First-principles data

We ran r2SCAN on neutral antisite C on the Cd sublattice in CdCoC2O6 (No. 148) (40-atom simulation cell) and found that its calculated widest band gap in the vicinity of the Fermi level is 1.482 eV and its calculated ε(lowest unoccupied) − ε(highest occupied) is 1.482 eV.

We ran HSE06 on a neutral O interstitial in SmC3O6H3 (R3m) (26-atom cell) and found that its total spin magnetic moment of the cell is 10 Bohr magnetons and its largest local magnetic moment (spin contribution) is 4.896 Bohr magnetons.

When a (100) film of Cd2HgTe3 (about 14 Å thick ({11-20} on the underlying hexagonal axes)) is calculated with HISS, the electron affinity is 3.8 eV.

We ran HSE06 on a neutral Mg vacancy in SrMgZnGe2 (No. 119) (25-atom simulation cell) and found that its DOS within ~0.4 eV of E_F is 0.194 states/eV per atom.

We ran r2SCAN on neutral antisite Mg on the Cu sublattice in MgCu6O8 (No. 225) (30-atom simulation cell) and found that its DOS within ~0.4 eV of E_F is 0.394 states/eV per atom.

We ran r2SCAN on CdZn5O6 (No. 8) and found that its unit-cell edge length a is 17.10 angstrom, its b lattice parameter is 3.262 angstrom, its unit cell dimension c is 5.686 angstrom and its conventional unit-cell parameter β is 109.4 deg.

We ran mBEEF on CuVO3 (No. 204) (remark: doubtful: the average over energy may be far from the value at the Fermi level itself, and can even change the other way) and found that its DOS within ~0.4 eV of E_F is 0.493 states/eV per atom.

We ran HSE06 on a (110) slab of HfPdCuGa (No. 216) (d_slab = 6.6 Å) and found that its DOS within ~0.2 eV of E_F is 0.378 states/eV per atom.

When a free-standing 2D crystal of ordered In0.5Ga0.5Se0.75Te0.25 is calculated with vdW-DF2 (remark: doubtful), the electron affinity is 4.9 eV.

In experiments on bulk Sc2O3 (Ia-3), the band gap is 6.0 eV (approximate). When a (100) slab of Gd2S3-type Sc2O3 (d_slab = 8.4 Å) is calculated with mBEEF, the calculated bandgap is 3.3 eV.

When Zn at the Cu position in Pd2Cu (No. 139) (1 in every 9 substituted) is calculated with r2SCAN, the unit-cell edge length a is 2.751 angstrom, the unit cell dimension c is 10.98 angstrom, the mean dopant-site bond length (CN = 12) is 2.666 angstrom and the lattice volume change on a per-atom basis is 0.330 %.

When Al3AsP2 (No. 9) is calculated with LDA (remark: doubtful), the effective mass of electrons is 0.31 m₀.

We ran r2SCAN on Zr3Ta2C5 (C2/m) and found that its unit-cell edge length a is 10.82 angstrom, its b lattice parameter is 3.248 angstrom, its unit cell dimension c is 7.973 angstrom, its crystallographic density D_x is 9.483 g/cm³, its mean NN distance is 2.272 angstrom and its conventional unit-cell parameter β is 119.6 deg.

We ran PBEsol on Ge at the Bi position (site 1 of 2) in La4Bi3Te (No. 139) (1 in every 12 substituted) and found that its DOS within ~0.4 eV of E_F is 0.315 states/eV per atom.

We ran N12 on Br at the Te position (site 2 of 5) in Pb5Cd2Se2Te5 (No. 8) (1 in every 15 substituted) (remark: doubtful: it includes the strain energy of another functional's geometry) and found that its substitutional energy is -0.4 eV.

We ran PET-OMAD-S (machine-learned potential) on HgGe2S2 (R-3m) and found that its compression modulus is 22 GPa.

We ran N12 on ordered Hf0.5Ti0.5Se2 (No. 10) (remark: doubtful: it includes the strain energy of another functional's geometry) and found that its ΔE_mix vs. P-3m1 HfSe2 and P-3m1 TiSe2 is 19.51 meV atom⁻¹.

We ran r2SCAN on a neutral Si vacancy (site 5 of 5) in Si5C (Cmc21) (60-atom cell, C-rich) and found that its energy of formation is 1.4 eV.

When a (100) slab of CaGa2Al2 (No. 129) (d_slab = 6.4 Å) is calculated with PET-OMat-S (machine-learned potential), the surface energy γ is 0.7 J/m^2.

When a (110) slab of Sc5IrIn4 (No. 123) (d_slab = 6.7 Å) is calculated with MACE-MPA-0 (machine-learned potential), the surface energy γ is 1.0 J/m^2.

When a neutral Ir vacancy (site 1 of 3) in ordered IrGa0.2Al0.8 (No. 123) (relative to the pure elements, supercell of 40 atoms) is calculated with PET-OMat-S (machine-learned potential), the energy of formation is 1.6 eV.

When the (100) surface of Ti4Nb4Rh (I4/mmm) (9.6 Å film) is calculated with rev-vdW-DF2 (remark: doubtful: it includes the strain energy of another functional's geometry), the surface energy γ is 2.2 J/m^2.

When MgYPd5As2 (P4/mmm) is calculated with PBEsol, the Debye temperature Θ_D from the average sound velocity is 250.1 K.

In the lab, undoped Hf3N4 (I-43d) shows a band gap of 2.05 eV (soft X-ray absorption and emission spectroscopy). We ran M06-SX on Te at the Hf position in cubic Hf3N4 (No. 220) (1 in every 24 substituted) and found that its calculated widest band gap in the vicinity of the Fermi level is 2.180 eV and its calculated ε(lowest unoccupied) − ε(highest occupied) is 2.180 eV.

We ran HSE06+D3(BJ) on SrCaSCl2 (No. 10) and found that its formation energy per atom is -2.6 eV per atom.

When CeAu4Zn2 (I4/mmm) is calculated with MS-PBEl (remark: doubtful: the cell isn't fully relaxed), the cell volume per atom is 18 A^3/atom.

When In2Ga2Al3N7 (No. 8) is calculated with r2SCAN, the hole effective mass m_h* harmonically averaged over directions is 0.862 m₀ and the ΔE_mix vs. Imm2 In4Al3N7 and Imm2 Ga4Al3N7 is 11.58 meV atom⁻¹.

When a (010) slab of ScBi2S4Cl (No. 12) (d_slab = 9.8 Å) is calculated with r2SCAN, the electron affinity is 4.8 eV.

We ran r2SCAN+D3(BJ)-ATM on a (11-20) slab of Y4SnC2Bi (No. 187) (d_slab = 5.4 Å) and found that its DOS within ~0.2 eV of E_F is 0.560 states/eV per atom.

When ordered SnGe0.5Si1.5C (No. 6) is calculated with PBEsol, the cell volume per atom is 18 A^3/atom.

When MgHf2S4 (No. 12) is calculated with r2SCAN, the DOS within ~0.2 eV of E_F is 0.377 states/eV per atom.

When vanadium at the Mo position in double perovskite Ba2CoMoO6 (1 in every 4 substituted) is calculated with HSE06, the total spin magnetic moment of the cell is 12.99 Bohr magnetons and the largest local magnetic moment (spin contribution) is 3.107 Bohr magnetons.